Simulation summary

Within r2SCAN meta-GGA, Cs2LiNF6 (space group Fm-3m) (under 9 GPa) is found to have a mean electron mass of 1.87 electron masses.

Within HSE06 hybrid DFT, Cs2InCl5 (space group P4/mmm) (remark: doubtful) is found to have a hole mass (harmonic mean over directions) of 1.877 m_e.

Within DFT-LDA, HfMnCoPt (space group Pmmm) is found to have an elastic Debye temperature of 322.3 K.

CdBi2S4 (space group R-3m) (+1.5% uniaxial strain along [1-100], other dimensions held) was studied in HSE06+D3, where its mean electron mass equals 0.25 electron masses.

CaFeIrGe2 (space group I-4m2) was studied in HISS, where its density of states within about 0.2 eV of the Fermi level equals 0.264 states/eV per atom, its spin polarisation near the Fermi level equals 24.97 % and its largest spin moment on one atom equals 3.263 μB.

Within DFT-LDA, C6H11AuCl2S3 (space group P2_12_12_1) (uniaxially strained by +1% along [001]) is found to have a calculated band gap of 3.10 eV.

RuNiCoGa (space group F-43m) was studied in HISS, where its density of states within about 0.2 eV of the Fermi level equals 0.500 states/eV per atom, its spin polarisation near the Fermi level equals -68.28 % and its largest spin moment on one atom equals 1.855 μB.

Within r2SCAN+D3(BJ), C10H8Cl2F2N2Pt (space group P-1) (under 0.5 GPa) is found to have a volume of 11.1 Å³ per atom. Experimentally, C10H8Cl2F2N2Pt (P-1) at ambient pressure has a volume of 11.95 Å³/atom (150 K, diffraction).

MnRuFeAl (space group F-43m) was studied in GGA-PBEsol (remark: not the ground state), where its energy of formation equals -0.26 eV per atom.

Within DFT-LDA, Ni5GeS2 (space group I4/mmm) (remark: doubtful: it includes the strain energy of another functional's geometry) is found to have an energy of formation of -0.43 eV per atom.

Within HSE06 hybrid DFT, BaSeBr (space group Immm) (on the lattice of BaSBr) is found to have a mean distance to the nearest neighbour of 2.962 Å and a mean distance from the Se site to its first shell of neighbours of 2.390 Å.

Ti4C2AsSe (space group P-6m2) was studied in RPA@PBEsol (remark: doubtful: it includes the strain energy of another functional's geometry), where its energy of formation equals -1.06 eV per atom.